Within DFT-LDA, Hf3S4Se2 [P-3m1, #164] (remark: doubtful: the gap is so narrow that the bands may be crossed or inverted) is found to have a computed direct gap E_g,dir of 0.910 eV.

Within HSE06@PBE, InGaN2 [P3m1, #156] is found to have a computed direct gap E_g,dir of 1.162 eV. Measurements on In0.5Ga0.5N (alloy, wurtzite, P63mc) find a band gap of 1.75 eV (film, 295 K, optical absorption).

Within mBJ, Ga3PAs2 [Cmc2_1, #36] is found to have a computed direct gap E_g,dir of 1.757 eV.

Within DFT-LDA, In2GaAlO6 [Cm, #8] ([001]–[010] shear strain: +6.75%) is found to have a computed direct gap E_g,dir of 1.856 eV.

Within WC, cubic K2AgSbCl6 (1 GPa) is found to have a computed direct gap E_g,dir of 2.236 eV.

PbHfO3 [I4/m, #87] (biaxially strained by +3% in the (001) plane) was studied in HSE06@PBE, where its computed direct gap E_g,dir equals 3.545 eV. When unstrained PbHfO3 (perovskite, Pbam) is measured, the band gap is 3.4 eV (optical measurement).

YScIn2N4 [Cm, #8] (+2% (100) biaxial strain, out-of-plane dimension fixed) was studied in DFT-LDA, where its computed direct gap E_g,dir equals 1.137 eV.

Within MS2, Sc2AlBiO6 [R3] (+2% biaxial strain in the (0001) plane) is found to have a computed direct gap E_g,dir of 2.632 eV.

MoSSe [P6_3mc, #186] was studied in HSE06@PBE, where its computed direct gap E_g,dir equals 2.092 eV.

Within vdW-DF-cx, AgScSe2 [I41/amd] is found to have a computed direct gap E_g,dir of 1.067 eV.

MgCdSn2O6 [R3] was studied in GGA-PBE, where its computed direct gap E_g,dir equals 1.699 eV.

Within HSE, Sc2InGaO6 [R3, #146] (-3% uniaxial strain parallel to [0001]) is found to have a computed direct gap E_g,dir of 4.968 eV.

galena (PbS) (+4.5% strain along [110], no Poisson relaxation) was studied in GW (G0W0 from LDA), where its computed direct gap E_g,dir equals 0.972 eV. In experiments on unstrained PbS (rocksalt, Fm-3m), the smallest direct gap is 0.41 eV (300 K, direct).

Within HSEsol, GaB3N2As2 [Pmm2, #25] (4 GPa) is found to have a computed direct gap E_g,dir of 1.440 eV.

ScYO3 [Cm, #8] was studied in HSE03, where its computed direct gap E_g,dir equals 5.266 eV.

BiAlO3 [R3m, #160] (biaxially strained by -1.5% in the (0001) plane) was studied in mBJ, where its computed direct gap E_g,dir equals 3.957 eV.

HgBr [I4/mmm] was studied in HSE06@PBE, where its computed direct gap E_g,dir equals 3.353 eV.

Within HSE03, Ga5PAs4 [R3m, #160] is found to have a computed direct gap E_g,dir of 1.405 eV. Experimentally, GaP0.2As0.8 (alloy, F-43m) has a band gap of 1.65 eV (300 K, direct, electroreflectance).

PbSnO3 [Pm-3m, #221] (at the lattice parameters of PbTiO3) was studied in HSE, where its computed direct gap E_g,dir equals 4.102 eV. Experimentally, unstrained PbSnO3 (Fd-3m) has a band gap of 2.8 eV (powder, UV-vis diffuse reflectance).

Within WC, SnSi2O6 [C2, #5] (3 GPa) is found to have a computed direct gap E_g,dir of 3.265 eV.

Within PBE0, a 2D slab of GaS is found to have a computed direct gap E_g,dir of 3.958 eV.

Within PBE0, InAlPAs [R3m] (on the lattice of InGaPAs) is found to have a computed direct gap E_g,dir of 2.214 eV.

CdZnTe2 [P3m1, #156] (biaxially strained by +1% in the (0001) plane) was studied in HSE06@PBE, where its computed direct gap E_g,dir equals 1.444 eV.

ilmenite-type NaBiO3 was studied in LAK, where its computed direct gap E_g,dir equals 1.850 eV.

SnSSe [Cm, #8] was studied in vdW-DF-C09 (remark: doubtful: the k-points may have missed a band edge, or a crossing of bands), where its computed direct gap E_g,dir equals 0.816 eV.

Within r²SCAN, HfZrSe4 [P21/m] (-3% uniaxial strain along [100], other dimensions held) is found to have a computed direct gap E_g,dir of 1.055 eV.

Within HSE06@PBE, a 2D slab of Sb2Se3 is found to have a computed direct gap E_g,dir of 1.306 eV.

Sr2TiSnO6 [I4/m, #87] was studied in PBE0, where its computed direct gap E_g,dir equals 5.371 eV.

Within HSE06@PBE, In3GaSe3S [P3m1, #156] (biaxially strained by +0.8% in the (0001) plane) is found to have a computed direct gap E_g,dir of 0.874 eV.

CsLiSnN2 [P-4m2] (-0.5% biaxial strain in the (001) plane) was studied in PBE0@PBE, where its computed direct gap E_g,dir equals 2.562 eV.

Zn2SSe [P3m1, #156] (biaxially strained by +2% in the (0001) plane) was studied in GW (G0W0 from PBE), where its computed direct gap E_g,dir equals 2.395 eV.

Within optB86b-vdW, Pb2SbPO6 [Fm-3m] is found to have a computed direct gap E_g,dir of 2.171 eV.